Task: estimate the DFT (PBEsol) result for SbGa2P2As (Imm2).
Answer: theoretical E_gap 0.00 eV

Q: What does hybrid DFT (HSE06) give for the (110) surface of LiH (Fm-3m) (9.9 Å film)?
A: The theoretical E_gap is 3.95 eV.

Task: estimate the DFT (PBEsol) result for a 2D sheet of HfSe3 (remark: doubtful: the gap is so narrow that the bands may be crossed or inverted).
Answer: theoretical E_gap 0.10 eV

Experimentally, AlGaO3 (alloy, R-3c) has a band gap of 6.45 eV (film, XPS energy-loss onset).
Q: What does PBEsol+D3(BJ) give for AlGaO3 (R3c)?
A: The theoretical E_gap is 3.82 eV.

Task: estimate the optB88-vdW result for 6R-TaS2 (R3m, #160).
Answer: theoretical E_gap 0.00 eV

As measured, bulk Ni2Si (Pnma) has a band gap of 0 eV (metallic, no gap).
Task: estimate the DFT (PBEsol) result for the (110) surface of Ni2Si (Fm-3m) (16.9 Å film).
Answer: theoretical E_gap 0.00 eV

Task: estimate the DFT (PBEsol) result for the (100) Hf4AuZn surface (C2/m, #12) (17.0 Å film).
Answer: theoretical E_gap 0.00 eV

Task: estimate the HSE06@PBE result for the (010) surface of SnGeO4 (Cmmm) (6.6 Å film).
Answer: theoretical E_gap 2.66 eV

Q: What does DFT (PBEsol) give for the (010) PtPdTe4 surface (C2/m, #12) (8.1 Å film)?
A: The theoretical E_gap is 0.00 eV.

Q: What does DFT (PBEsol) give for the (111) L12 Sc3In surface (7.7 Å film)?
A: The theoretical E_gap is 0.00 eV.

Task: estimate the PBE0@PBE result for Cd2TeSe (P-4m2).
Answer: theoretical E_gap 1.83 eV

As measured, BN (P-6m2) has an optical gap of 5.83 eV (film, 1 layer, UV-vis absorption).
Task: estimate the hybrid DFT (HSE06) result for a 2D sheet of BN (P-6m2, #187) (2 layers).
Answer: theoretical E_gap 5.71 eV

Task: estimate the HSE06@PBE result for Sn2GeSiO8 (C2, #5).
Answer: theoretical E_gap 4.41 eV

Task: estimate the hybrid DFT (HSE06) result for KCaCO3F (P-6m2, #187).
Answer: theoretical E_gap 6.23 eV

Task: estimate the HSEsol result for the (100) Ag2HgSiTe4 surface (I-42m, #121) (9.4 Å film).
Answer: theoretical E_gap 0.88 eV

Task: estimate the DFT (PBEsol) result for Y4O3S3 (Pm).
Answer: theoretical E_gap 2.16 eV